DFT results

LiCuClBr [P3m1], (11-20) surface, 9.7 Å film | GGA-PBEsol | calculated min. direct gap 2.109 eV
RbTlSnF6 [No. 156] | HSE | calculated min. direct gap 6.392 eV
monoclinic indium(II) selenide, isolated sheet, 2 layers | HSE06@PBE | calculated min. direct gap 2.271 eV; vs experiment: bulk InSe (hexagonal layered): smallest direct gap 1.4 eV
SnSSe [No. 10], isolated sheet, 3 layers | PBEsol+D3 | calculated min. direct gap 0.957 eV
ordered Ge0.25Si0.75(110) surface [No. 63], 19.0 Å film, hydrogen-capped | GLLB-SC | calculated min. direct gap 1.343 eV
BiSbSe2Te [No. 160] | PBEsol+D3 | calculated min. direct gap 0.324 eV; vs experiment: BiSbSe2Te (tetradymite solid solution, R-3m): band gap 0.3 eV (77 K, scanning tunneling spectroscopy)
gold sesquioxide(010) surface [No. 43], 6.4 Å film | GGA-PBEsol (remark: doubtful: the gap is so narrow that the bands may be crossed or inverted) | calculated min. direct gap 0.175 eV
gallium orthoniobate(010) surface [No. 65], 13.4 Å film | r²SCAN | calculated min. direct gap 2.325 eV
Li2GaAlO4 [C2/m], (010) surface, 5.7 Å film | HSE06@PBE | calculated min. direct gap 4.760 eV
Ga2AlPAs2 [I-4m2], (100) surface, 7.9 Å film | r²SCAN | calculated min. direct gap 1.873 eV
zinc-blende InSb [F-43m], (110) surface, 4.6 Å film | MS2 | calculated min. direct gap 1.384 eV; vs experiment: bulk InSb (zincblende, F-43m): band gap 0.18 eV (298 K)
HfSnO4(101) surface [No. 141], 9.7 Å film | GGA-PBE | calculated min. direct gap 1.953 eV